{"compound": "monoclinic Zr₃NbMo₂N₆", "space_group": "Cm, #8", "method": "PET-MAD-S 1.6 (machine-learned potential)", "arithmetic mean of the Voigt and Reuss shear moduli [GPa]": 150.9, "aggregate Young's modulus Y (VRH) [GPa]": 377.5, "isotropic Poisson ratio (VRH)": 0.251, "vL (polycrystal) [km s⁻¹]": 7.652, "transverse elastic wave velocity in the polycrystal [km s⁻¹]": 4.412, "Debye temperature ΘD from the average sound velocity [K]": 646.7}
{"compound": "TaC", "space_group": "P63/mmc", "system": "started as wurtzite", "method": "PET-OMat-S (machine-learned potential)", "arithmetic mean of the Voigt and Reuss shear moduli [GPa]": 69.40, "aggregate Young's modulus Y (VRH) [GPa]": 190.0, "E − E_rocksalt [meV/atom]": 176.9, "measured": "TaC (Fm-3m): shear modulus 216 GPa (room-temperature experiment of Brown et al. 1966), Young's modulus 560 GPa"}
{"compound": "YAgZnP2", "space_group": "P3m1", "system": "on the lattice of LaAgZnP2", "method": "DFT-PBEsol", "arithmetic mean of the Voigt and Reuss shear moduli [GPa]": 36.12, "aggregate Young's modulus Y (VRH) [GPa]": 91.60, "c11 [GPa]": 131.8, "c12 [GPa]": 34.07, "c13 [GPa]": 35.96}
{"compound": "monoclinic MnVAs₂Br₂", "space_group": "Pm, #6", "method": "SevenNet-0 (machine-learned potential)", "remark": "doubtful: it relaxed to a cell whose proportions differ from the given one's by over 8%", "arithmetic mean of the Voigt and Reuss shear moduli [GPa]": 23.74, "aggregate Young's modulus Y (VRH) [GPa]": 58.86}
{"compound": "rhombohedral Hg₂Cd₅S₆Te", "space_group": "R3m, #160", "method": "PBE+D3", "arithmetic mean of the Voigt and Reuss shear moduli [GPa]": 13.78, "aggregate Young's modulus Y (VRH) [GPa]": 38.06, "c11 [GPa]": 77.68, "c12 [GPa]": 44.75, "c13 [GPa]": 38.15, "c33 [GPa]": 83.51}
{"compound": "cubic RuCo₃", "space_group": "Pm3̄m, #221", "method": "MACE-MPA-0 (machine-learned potential)", "arithmetic mean of the Voigt and Reuss shear moduli [GPa]": 112.2, "aggregate Young's modulus Y (VRH) [GPa]": 285.2, "c11 [GPa]": 315.9, "c12 [GPa]": 152.8, "c44 [GPa]": 139.1, "isotropic Poisson ratio (VRH)": 0.271}
{"compound": "L12 MnPt₃", "method": "MACE-MPA-0 (machine-learned potential)", "arithmetic mean of the Voigt and Reuss shear moduli [GPa]": 91.04, "aggregate Young's modulus Y (VRH) [GPa]": 242.6, "c11 [GPa]": 328.0, "c12 [GPa]": 197.6, "c44 [GPa]": 113.8, "isotropic Poisson ratio (VRH)": 0.332}
{"compound": "trigonal HgZn₃O₄", "space_group": "P3m1, #156", "method": "MACE-MPA-0 (machine-learned potential)", "arithmetic mean of the Voigt and Reuss shear moduli [GPa]": 21.51, "aggregate Young's modulus Y (VRH) [GPa]": 60.49, "c11 [GPa]": 144.2, "c12 [GPa]": 85.65, "c13 [GPa]": 80.74, "c33 [GPa]": 194.4}
{"compound": "tetragonal YInN₂", "space_group": "P4/mmm, #123", "system": "using the YScN₂ cell parameters", "method": "PET-OMat-S (machine-learned potential)", "arithmetic mean of the Voigt and Reuss shear moduli [GPa]": 111.8, "aggregate Young's modulus Y (VRH) [GPa]": 279.6, "c11 [GPa]": 344.9, "c12 [GPa]": 107.8, "c13 [GPa]": 107.0, "c33 [GPa]": 346.4}
{"compound": "monoclinic Ga₂Al₃Sb₂As₃", "space_group": "Cm, #8", "method": "MACE-MPA-0+D3(BJ) (machine-learned potential)", "arithmetic mean of the Voigt and Reuss shear moduli [GPa]": 29.56, "aggregate Young's modulus Y (VRH) [GPa]": 77.44}
{"compound": "PdFe", "space_group": "P-6m2", "method": "PET-OMat-S (machine-learned potential)", "arithmetic mean of the Voigt and Reuss shear moduli [GPa]": 60.14, "aggregate Young's modulus Y (VRH) [GPa]": 160.5, "c11 [GPa]": 238.0, "c12 [GPa]": 132.1, "c13 [GPa]": 105.2, "c33 [GPa]": 294.7}
{"compound": "monoclinic Ti₃NbSi₈", "space_group": "Cm, #8", "method": "PET-MAD-S 1.6 (machine-learned potential)", "arithmetic mean of the Voigt and Reuss shear moduli [GPa]": 100.7, "aggregate Young's modulus Y (VRH) [GPa]": 241.3}
{"compound": "Be3CaO4", "space_group": "I-42m", "method": "PET-OMat-S (machine-learned potential)", "arithmetic mean of the Voigt and Reuss shear moduli [GPa]": 41.22, "aggregate Young's modulus Y (VRH) [GPa]": 112.7, "c11 [GPa]": 256.0, "c12 [GPa]": 114.6, "c13 [GPa]": 130.3, "c33 [GPa]": 126.9}
{"compound": "Ta5VC6", "space_group": "Pmmm", "method": "PET-MAD-S 1.6 (machine-learned potential)", "arithmetic mean of the Voigt and Reuss shear moduli [GPa]": 152.2, "aggregate Young's modulus Y (VRH) [GPa]": 380.7}
{"compound": "orthorhombic Co₄HfNbSi₄", "space_group": "Cmmm, #65", "method": "PET-OMat-S (machine-learned potential)", "arithmetic mean of the Voigt and Reuss shear moduli [GPa]": 97.87, "aggregate Young's modulus Y (VRH) [GPa]": 251.0, "isotropic Poisson ratio (VRH)": 0.282, "vL (polycrystal) [km s⁻¹]": 6.416, "transverse elastic wave velocity in the polycrystal [km s⁻¹]": 3.533, "Debye temperature ΘD from the average sound velocity [K]": 497.0}
{"compound": "t-zirconium dioxide", "method": "DFT-PBE", "arithmetic mean of the Voigt and Reuss shear moduli [GPa]": 53.48, "aggregate Young's modulus Y (VRH) [GPa]": 144.9, "c11 [GPa]": 342.4, "c12 [GPa]": 212.9, "c13 [GPa]": 51.22, "measured": "Young's modulus 200 GPa (tetragonal, ceramic); ZrO2 (monoclinic, P21/c): shear modulus 96.5 GPa"}
{"compound": "monoclinic GaB₄P₅", "space_group": "Cm, #8", "method": "PET-OMAD-S (machine-learned potential)", "arithmetic mean of the Voigt and Reuss shear moduli [GPa]": 102.0, "aggregate Young's modulus Y (VRH) [GPa]": 246.7, "isotropic Poisson ratio (VRH)": 0.209, "estimated Vickers hardness (empirical correlation) [GPa]": 15.41, "vL (polycrystal) [km s⁻¹]": 8.977, "transverse elastic wave velocity in the polycrystal [km s⁻¹]": 5.446}
{"compound": "rhombohedral CoAg₂Al", "space_group": "R3̄m, #166", "method": "PET-OMat-S (machine-learned potential)", "arithmetic mean of the Voigt and Reuss shear moduli [GPa]": 31.09, "aggregate Young's modulus Y (VRH) [GPa]": 85.38, "c11 [GPa]": 162.6, "c12 [GPa]": 99.29, "c13 [GPa]": 79.57, "c33 [GPa]": 168.0}
{"compound": "trigonal Cd₂ZnTe₃", "space_group": "P3m1, #156", "method": "Stillinger-Weber (force field)", "arithmetic mean of the Voigt and Reuss shear moduli [GPa]": 20.12, "aggregate Young's modulus Y (VRH) [GPa]": 52.77, "c11 [GPa]": 79.94, "c12 [GPa]": 34.58, "c13 [GPa]": 29.63, "c33 [GPa]": 73.55}
{"compound": "orthorhombic TlAlPAs", "space_group": "Pmn2₁, #31", "method": "DFT-PBEsol", "remark": "doubtful", "arithmetic mean of the Voigt and Reuss shear moduli [GPa]": 28.89, "aggregate Young's modulus Y (VRH) [GPa]": 75.17, "isotropic Poisson ratio (VRH)": 0.301, "vL (polycrystal) [km s⁻¹]": 4.229, "transverse elastic wave velocity in the polycrystal [km s⁻¹]": 2.258, "Debye temperature ΘD from the average sound velocity [K]": 257.8}
{"compound": "CSi5", "space_group": "P3m1", "method": "GFN1-xTB (tight binding)", "arithmetic mean of the Voigt and Reuss shear moduli [GPa]": 44.06, "aggregate Young's modulus Y (VRH) [GPa]": 114.0, "c11 [GPa]": 136.8, "c12 [GPa]": 69.92, "c13 [GPa]": 51.48, "c33 [GPa]": 215.4}
{"compound": "tetragonal SrCa₆Ge", "space_group": "P4/mmm, #123", "method": "SevenNet-0 (machine-learned potential)", "arithmetic mean of the Voigt and Reuss shear moduli [GPa]": 5.34, "aggregate Young's modulus Y (VRH) [GPa]": 14.57, "c11 [GPa]": 20.56, "c12 [GPa]": 17.19, "c13 [GPa]": 14.62, "c33 [GPa]": 29.94}
{"compound": "rhombohedral ScGa₂AlO₆", "space_group": "R3, #146", "method": "SevenNet-l3i5 (machine-learned potential)", "arithmetic mean of the Voigt and Reuss shear moduli [GPa]": 84.15, "aggregate Young's modulus Y (VRH) [GPa]": 220.1, "c11 [GPa]": 335.2, "c12 [GPa]": 156.0, "c13 [GPa]": 111.4, "c33 [GPa]": 298.3}
{"compound": "trigonal InGaB₂N₄", "space_group": "P3m1, #156", "method": "PET-OMAD-S (machine-learned potential)", "arithmetic mean of the Voigt and Reuss shear moduli [GPa]": 77.84, "aggregate Young's modulus Y (VRH) [GPa]": 208.5, "c11 [GPa]": 269.1, "c12 [GPa]": 200.2, "c13 [GPa]": 110.8, "c33 [GPa]": 612.3}
{"compound": "monoclinic ScCu₃Ga₂O₆", "space_group": "C2/m, #12", "method": "DFT-PBEsol", "arithmetic mean of the Voigt and Reuss shear moduli [GPa]": 53.77, "aggregate Young's modulus Y (VRH) [GPa]": 144.9}
{"compound": "monoclinic Ga₂AlBN₄", "space_group": "Cm, #8", "method": "PET-OMAD-S (machine-learned potential)", "arithmetic mean of the Voigt and Reuss shear moduli [GPa]": 66.19, "aggregate Young's modulus Y (VRH) [GPa]": 179.8, "isotropic Poisson ratio (VRH)": 0.358, "estimated Vickers hardness (empirical correlation) [GPa]": 9.995, "vL (polycrystal) [km s⁻¹]": 7.735, "transverse elastic wave velocity in the polycrystal [km s⁻¹]": 3.640}
{"compound": "rhombohedral PbSi₅N₈", "space_group": "R3̄m, #166", "method": "MACE-MPA-0+D3(BJ) (machine-learned potential)", "arithmetic mean of the Voigt and Reuss shear moduli [GPa]": 178.0, "aggregate Young's modulus Y (VRH) [GPa]": 430.4, "c11 [GPa]": 535.7, "c12 [GPa]": 133.8, "c13 [GPa]": 100.2, "c33 [GPa]": 485.2}
{"compound": "cubic Ba₄HfSn₃O₁₂", "space_group": "Im3̄m, #229", "method": "SevenNet-0 (machine-learned potential)", "arithmetic mean of the Voigt and Reuss shear moduli [GPa]": 85.28, "aggregate Young's modulus Y (VRH) [GPa]": 213.3, "c11 [GPa]": 256.7, "c12 [GPa]": 85.42, "c44 [GPa]": 85.04, "isotropic Poisson ratio (VRH)": 0.251}
{"compound": "trigonal Si₃Sb₄", "space_group": "P31c, #159", "method": "DFT-PBEsol", "remark": "doubtful", "arithmetic mean of the Voigt and Reuss shear moduli [GPa]": 8.24, "aggregate Young's modulus Y (VRH) [GPa]": 22.58, "c11 [GPa]": 37.33, "c12 [GPa]": 26.23, "c13 [GPa]": 17.53, "c33 [GPa]": 67.84}
{"compound": "tetragonal RuCoAl₂", "space_group": "P4/mmm, #123", "method": "SevenNet-l3i5 (machine-learned potential)", "arithmetic mean of the Voigt and Reuss shear moduli [GPa]": 82.26, "aggregate Young's modulus Y (VRH) [GPa]": 216.3, "c11 [GPa]": 318.5, "c12 [GPa]": 132.0, "c13 [GPa]": 140.4, "c33 [GPa]": 287.9}
{"compound": "CuIr", "space_group": "P-3m1", "method": "MACE-MPA-0 (machine-learned potential)", "arithmetic mean of the Voigt and Reuss shear moduli [GPa]": 92.02, "aggregate Young's modulus Y (VRH) [GPa]": 243.6, "c11 [GPa]": 426.6, "c12 [GPa]": 195.1, "c13 [GPa]": 140.8, "c33 [GPa]": 310.9}
{"compound": "tetragonal Hg₃S₂Se", "space_group": "I4̄m2, #119", "method": "DFT (LDA)", "remark": "doubtful", "arithmetic mean of the Voigt and Reuss shear moduli [GPa]": 14.52, "aggregate Young's modulus Y (VRH) [GPa]": 40.48, "c11 [GPa]": 90.44, "c12 [GPa]": 42.70, "c13 [GPa]": 58.15, "c33 [GPa]": 73.42}